Calculated properties

According to DFT-PBE, MoTiLi2O6 (space group R3, #146) has an average volume per atom of 10 A^3/atom.

According to HSE06@PBE, kalsilite (KAlSiO<sub>4</sub>) (space group P6<sub>3</sub>) (-1% (11-20) biaxial strain) has a calculated bandgap of 6.3 eV.

According to DFT-r2SCAN, L12 Pd3Sn (space group Pm-3m) has a frequency of the lowest Γ-point optical mode (negative values denote imaginary frequencies) of 106.5 cm⁻¹.

At the PBEsol+U level, PbCaTi<sub>2</sub>O<sub>6</sub> (space group P4/mmm) shows a calculated min. direct gap of 2.452 eV.

At the PBE+D3(BJ) level, In<sub>2</sub>Ga<sub>2</sub>SSe<sub>3</sub> (space group P3m1) (+3% (0001) biaxial strain) shows an E(ε) − E(0) of 12.12 meV/atom and an average in-plane stress (σ<sub>xx</sub> + σ<sub>yy</sub>)/2 (tensile > 0) of 2.381 GPa.

As measured, Ta3Sn (Pm-3n) has a volume of 18.36 Å³/atom (diffraction). At the DFT-PBEsol level, Ta3Sn (space group Pm-3n) shows an average volume per atom of 18 A^3/atom.

According to HSE06@PBE, Rb<sub>2</sub>CaH<sub>4</sub> (space group I4/mmm) (-3% (110) biaxial strain) has a calculated min. direct gap of 4.471 eV.

According to DFT-r2SCAN, SrSi<sub>2</sub> (space group I4/mmm) has a density of states N(E) averaged over approximately E<sub>F</sub> ± 0.2 eV of 0.370 states/eV per atom, an average Fermi velocity of 5.071 10⁵ m/s, an elastic stiffness c11 of 47.58 GPa, an elastic stiffness c12 of 15.35 GPa, an elastic stiffness c13 of -4.48 GPa and an elastic stiffness c33 of 118.9 GPa.